stannite-type ZnCu2GeSe4 (+3% equibiaxial strain in (001)) was studied in PBEsol, where its strain normal to the (001) plane equals -3.845 %.
In (I41/amd) was studied in r2SCAN (remark: doubtful), where its density equals 6.941 g/cm³. In the lab, In (I4/mmm) shows a density of 7.28 g/cm³ (298 K, from structural data).
GaYN2 (P-4m2) was studied in MACE-MPA-0+D3(BJ) (machine-learned potential), where its lowest optical phonon at the zone centre (negative if imaginary) equals 151.6 cm⁻¹.
alpha-quartz SiO2 (+1% equibiaxial strain in (0001)) was studied in PBEsol (remark: without LO-TO splitting), where its highest zone-center phonon equals 1143 cm-1. In experiments on unstrained SiO2 (P3221), the highest zone-centre phonon is 1157 cm⁻¹ (1.5 K, infrared reflectivity fit).
cuprite (Cu2O) was studied in PET-OMAD-S (machine-learned potential) (remark: without LO-TO splitting), where its highest zone-center phonon equals 652 cm-1. Experiment gives Cu2O (Pn-3m) a highest zone-centre phonon of 79 meV, or 637 cm⁻¹ (Γ4- (Γ15-) mode).
TiHfO4 (Cm) (-1% uniaxial deformation along [010]) was studied in PBE, where its volume equals 13.5 Å³/atom.
LaSc2AlO6 (Pmn21) was studied in MACE-MPA-0 (machine-learned potential) (remark: without LO-TO splitting), where its highest zone-center phonon equals 670 cm-1.
cuprite-type Ag2O (-2.4% equibiaxial strain in (001)) was studied in PBE, where its density equals 6.920 g/cm³, its mean distance to the nearest neighbour equals 2.085 Å, its shortest distance from Ag to its first shell of neighbours equals 2.085 Å, its longest distance from Ag to its first shell of neighbours equals 2.085 Å and its strain normal to the (001) plane equals 4.493 %. As measured, unstrained Ag2O (cubic, Pn-3m) has a density of 7.2 g/cm³ (298 K).
PbSiC2 (R3m) (-1% equibiaxial strain in (0001)) was studied in PBE, where its hole mass (harmonic mean over directions) equals 0.244 m_e, its energy relative to the unstrained cell equals 3.017 meV/atom and its mean in-plane stress, positive in tension equals -3.319 GPa.
Within PBE, Ge3SSeTe (Cm) is found to have a lowest optical phonon at the zone centre (negative if imaginary) of 63.39 cm⁻¹.
Within LDA, TiSi (Cmmm) is found to have a longest distance from Si to its first shell of neighbours of 2.779 Å.
WTiCSi (R3m) was studied in r2SCAN, where its volume equals 13.1 Å³/atom.
Si (C2/m) (+1.6% biaxial strain in the (001) plane) was studied in modified Tersoff (force field), where its energy relative to the unstrained cell equals 5.483 meV/atom and its mean in-plane stress, positive in tension equals 2.612 GPa.
Within SevenNet-0 (machine-learned potential), ZnSn2O3 (Cmm2) (remark: doubtful: it relaxed to a cell whose proportions differ from the given one's by over 8%) is found to have a volume of 21.2 Å³/atom.
Within optB88-vdW, GeSb2S4 (R-3m) is found to have a formation energy of -0.18 eV/atom.
W3Cr2N5 (P-6m2) was studied in rSCAN, where its density of states within about 0.2 eV of the Fermi level equals 0.571 states/eV per atom.